Sn4HfS4Se6 in P3m1 was studied in rSCAN, where its computed band-gap energy equals 0.83 eV.
ScTi2Cr3 in P4/mmm was studied in r2SCAN (remark: not the ground state), where its DOS near EF (about ±0.2 eV) equals 0.890 states/eV per atom, its spin polarization ratio near the Fermi energy equals -78.13 % and its max. atomic spin moment ms equals 2.359 μB.
Within r2SCAN, Cr4Zn2CAs in P-3m1 (remark: doubtful) is found to have a bulk elastic modulus of 83 GPa.
L12 Pt3Ti (-0.5% strain applied along the [001] axis) was studied in rMS-RPBEl, where its cell volume per atom equals 14.9 Å^3/atom. As measured, unstrained Pt3Ti (Pm-3m) has a volume of 14.80 Å³/atom (diffraction).